PBE+D3(BJ) run on ordered In0.5Ga0.5Se in R3m, +3.6% uniaxial deformation along [11-20] finished: volume = 27.0 Å^3/atom
DFT-PBE run on C in Fd-3m, -2% uniaxial deformation along [001] finished: volume = 5.6 Å^3/atom [experimental value: unstrained C (Fd-3m): volume = 5.67 Å³/atom (313 K, diffraction)]
DFT-PBE run on vacancy-ordered double perovskite Cs2SnCl6 in Fm-3m, -3% biaxial strain in the (110) plane finished: volume = 33.4 Å^3/atom [experimental value: unstrained Cs2SnCl6 (Fm-3m): volume = 30.78 Å³/atom (diffraction)]
PET-OMat-S+D3(BJ) (machine-learned potential) run on cubic perovskite SrZrO3, pressure: 7.5 GPa finished: volume = 13.7 Å^3/atom [experimental value: SrZrO3 (Pnma) at ambient pressure: volume = 13.79 Å³/atom (diffraction)]
DFT-PBEsol run on MoZr2N3 (molybdenum zirconium nitride) in P-3m1 finished: volume = 11.1 Å^3/atom
DFT-PBEsol run on Hf2Nb3 in Fmmm, +1.5% biaxial strain in the (100) plane finished: volume = 19.3 Å^3/atom
DFT-PBEsol run on Zr3NbMo2N6 (zirconium niobium molybdenum nitride) in Cm, -1% equibiaxial strain in (010) finished: volume = 11.0 Å^3/atom
SevenNet-0 (machine-learned potential) run on TaNbO5 (tantalum niobium oxide) in P2/m, +1% equibiaxial strain in (100) finished: volume = 13.0 Å^3/atom
PET-MAD-S 1.6 (machine-learned potential) run on Li2Pt5Zn5 in Cmm2, -1% biaxial strain in the (001) plane finished: volume = 16.5 Å^3/atom
DFT-PBE run on LaYCo10 intermetallic in Pmmm finished: volume = 14.2 Å^3/atom
DFT-PBE run on Tb3Ni3Ge4 (terbium nickel germanide) in I-43d finished: volume = 18.7 Å^3/atom
DFT (LDA) run on OsPb intermetallic in P2_13 finished: volume = 18.5 Å^3/atom